{"compound": "NaCaAsO4", "space_group": "I-4", "method": "r²SCAN-L", "computed band gap [eV]": 4.00}
{"compound": "orthorhombic Zn3HgS3Te", "space_group": "Pmm2, No. 25", "method": "PBEsol", "remark": "doubtful: the gap is so narrow that the bands may be crossed or inverted", "computed band gap [eV]": 0.05}
{"compound": "orthorhombic Ba2PtAu", "space_group": "Amm2, No. 38", "system": "lattice parameters set to Ca2PtAu values", "method": "PBEsol", "computed band gap [eV]": 0.00}
{"compound": "tetragonal Ba2CuAl7", "space_group": "P-4m2, No. 115", "method": "LDA", "computed band gap [eV]": 0.00}
{"compound": "cubic silver orthothiophosphate", "space_group": "P-43m, No. 215", "system": "+1.5% equibiaxial strain in (111), other strain components zero", "experiment": "unstrained Ag3PS4 (Pmn21): band gap = 2.43 eV (powder, diffuse reflectance)", "method": "PBEsol", "computed band gap [eV]": 0.00}
{"compound": "AgZnBi", "space_group": "C2/m", "method": "HSE06", "computed band gap [eV]": 0.00}
{"compound": "tetragonal Co2Pt3Cu", "space_group": "P4/mmm, No. 123", "method": "r2SCAN", "computed band gap [eV]": 0.00}
{"compound": "monoclinic NaLiZrSe3", "space_group": "C2/m, No. 12", "method": "PBEsol", "computed band gap [eV]": 0.98}